Ga2Au2ScY (P-3m1) by r²SCAN => enthalpy of formation -0.86 eV atom⁻¹
NiCO4 (P2_1) by r2SCAN+U => conduction-band effective mass 8.60 m0
AuCu2Pt2 (Cmmm) by r²SCAN => ε2 at 3 eV excluding the intraband (Drude) term 11, ε2 at 5 eV excluding the intraband (Drude) term 5.2
Fe7H4P6O24 (P-1) by r2SCAN+U => volume per atom 10.7 Å^3/atom [lab value: volume 10.49 Å³/atom (293 K, diffraction)]
Pb2BO3Br (P321) by r²SCAN => bulk modulus divided by modulus of rigidity 2.19, vl 2.91 km/s, sound velocity vT (shear mode) 1.55 km/s, average speed of sound 1.73 km/s, ΘD 187 K, κ_min 0.44 W/(m K)
Ti2Ca2BaH14 (I4/mmm) by r²SCAN => conduction-band effective mass 1.20 m0
RuCoTiGe (F-43m) by r²SCAN => Ge 4s orbital occupancy per atom 1.3, barycentre of the filled part of the Ge 4s band referenced to the Fermi energy -10.28 eV, Ge 4p orbital occupancy per atom 3.1, barycentre of the filled part of the Ge 4p band referenced to the Fermi energy -4.65 eV
Cs2Bi2PaTe6 (C2/m) by r2SCAN+rVV10 shifted to the HSE06 gap => calculated absorption onset relative to the band gap 1.16 eV, threshold energy for direct absorption of 10 per micrometer 3.61 eV, direct absorption coefficient at 589 nm 0.00 per μm, ideal PCE at 0.5 μm absorber thickness (direct transitions only) 4.8 %